DFT results

thallous hexafluorophosphate (TlPF₆) in R3̄m, #166, -0.8% (0001) biaxial strain | PET-OMat-S (machine-learned potential) | volume: 15.8 Å3/atom [measured: unstrained TlPF6 (Pa-3): volume = 15.64 Å³/atom (diffraction)]
potassium lithium thallium iodide K₂LiTlI₄ in P2/m, #10 | r2SCAN | ΔHf: -1.46 eV/atom
BeZnSeTe in R3m, #160 | PBEsol | volume: 22.3 Å3/atom
Cu₂MgSiS₃Te in Cm, #8 | HISS | calculated Eg: 2.66 eV
SiGeO₄ in I4₁md, #109 | r²SCAN+rVV10 | ΔHf: -2.41 eV/atom
Rb3CuI2 in Immm, +1% biaxial strain in the (001) plane | r2SCAN | lowest optical phonon frequency at Γ (imaginary shown as negative): 35.90 cm⁻¹
Pb₄AsI₅ in C2/m, #12 | HSE06 | calculated Eg: 1.26 eV
aluminium monoxycarbide (Al₂CO) in P4̄m2, #115, -1% (001) biaxial strain | PET-OMAD-S (machine-learned potential) | volume: 11.0 Å3/atom